Simulation summary

With GGA-PBE, we obtain for SrAgP [P63/mmc] an average volume per atom of 24 Å^3/atom. Experimentally, SrAgP (P63/mmc) has a volume of 23.09 Å³/atom (diffraction).